DFT results

formula & symmetry & case & theory & remark & E$_{vac}$ − E$_{VBM}$ [eV] & measured \\
\hline
Al$_2$InAs$_3$ & P3m1, trigonal & (11$\bar{2}$0) slab, 6.2 Å film & PBEsol & - & 5.25 & - \\
Bi2Sb2SeSTe4 & - & sheet & HSEsol & doubtful & 5.24 & - \\
anatase TiO2 & I41/amd & (100) surface, 5.7 Å film & PBEsol & - & 6.89 & TiO2 (anatase, I41/amd): ionisation energy = 7.3 eV (valence band maximum relative to vacuum) \\
lithium indium selenide (LiInSe$_2$) & Pna2$_1$, orthorhombic & (010) slab, 12.8 Å film & r2SCAN+rVV10 & - & 6.31 & - \\
hafnium trisulfide (HfS$_3$) & P2$_1$/m, monoclinic & two-dimensional crystal, 2 layers & vdW-DF2 & - & 6.22 & - \\
tungstenite (tungsten disulfide) & P6$_3$/mmc, hexagonal & two-dimensional crystal, 1 layer & LDA & - & 5.95 & WS2 (R3m): ionisation energy = 5.74 eV (film, 1 layer) \\
alpha-GeSe & Pnma & sheet, 3 layers & PBE & - & 4.50 & GeSe (orthorhombic (GeS-type, Pnma)): ionisation energy = 5.47 eV (photoemission) \\
δ-gallium selenide & P6$_3$mc, hexagonal & two-dimensional crystal, 1 layer & r2SCAN+D3(BJ) & - & 6.06 & GaSe (phase not stated): ionisation energy = 5.4 eV \\
B$_2$NP & R3m, rhombohedral & (11$\bar{2}$0) slab, 8.7 Å film & PBE & - & 4.86 & - \\
WSSe & R3m, rhombohedral & two-dimensional crystal, 1 layer & LDA & doubtful & 5.33 & - \\
ordered InP$_{0.5}$As$_{0.5}$ & I$\bar{4}$2d, tetragonal & (110) slab, 17.2 Å film & HSE06+D3(BJ) & - & 5.39 & - \\
ordered GaSe$_{0.5}$S$_{0.5}$ & - & two-dimensional crystal & HSE06@PBE & doubtful & 6.68 & - \\
tetragonal YOCl & P4/nmm & (100) surface, 9.8 Å film & PBE & - & 5.96 & - \\
rhombohedral cesium germanium trichloride & - & (11$\bar{2}$0) slab, 7.7 Å film & HSE06@PBE & - & 6.41 & - \\
polar orthorhombic hafnia & Pca2$_1$, orthorhombic & (100) slab, 7.9 Å film & HSE06@PBE & - & 8.33 & - \\
Ga$_4$CaBaP$_4$ & P$\bar{3}$m1, trigonal & (11$\bar{2}$0) slab, 7.9 Å film & revPBE & - & 2.88 & - \\
TeSe & C2, monoclinic & (100) slab, 16.7 Å film & PBEsol & - & 5.06 & - \\
ordered SnS$_{0.5}$Se$_{0.5}$ & Pmc2$_1$, orthorhombic & two-dimensional crystal, 2 layers & rev-vdW-DF2 & doubtful & 4.61 & - \\
InGa2P2As & Cm & (010) surface, 6.0 Å film & HSE06@PBE & - & 5.65 & - \\
AlCl₃ (aluminum trichloride) & C2/m & sheet, 1L nanosheet & HSE06 & doubtful: the step to a band edge, which was taken from another method's bands, may not hold here & 8.87 & - \\
NaAlO2 & Pna21 & (010) surface, 10.6 Å film & SCAN & - & 5.94 & - \\
CdZnTe2 & R3m & (11-20) surface, 8.8 Å film & PBE0@PBE & - & 6.08 & - \\
zinc-blende HfC & F-43m & (110) surface, 14.3 Å film & LDA & - & 3.44 & - \\
SnGeSi & Cm, monoclinic & (010) slab, 8.3 Å film, hydrogen-capped & HSE06 & - & 5.01 & - \\
InGaSeTe & R3m & sheet, 3 layers & HSE06@PBE & doubtful & 5.07 & - \\
BVO (BiVO$_4$) & P4/nbm, tetragonal & (100) slab, 8.4 Å film & PBE & - & 7.03 & - \\
ordered In$_{0.5}$Ga$_{0.5}$P & Pmn2$_1$, orthorhombic & (110) slab, 3.6 Å film & PBE0@PBE & - & 5.36 & - \\
Sc$_4$YN$_5$ & C2/m, monoclinic & (100) slab, 9.3 Å film & PBE & - & 3.75 & - \\
InScO$_3$ & R$\bar{3}$, rhombohedral & (0001) slab, 4.8 Å film & HSEsol & - & 6.35 & - \\
PbSnS2 & P21/m & sheet, 2 layers & HSE06 & - & 4.15 & - \\
WMoSe4 & Pmmn & sheet, 5 layers & rev-vdW-DF2 & - & 5.10 & - \\
3R-MoSSe & - & two-dimensional crystal, 1 layer & r2SCAN & doubtful & 6.22 & - \\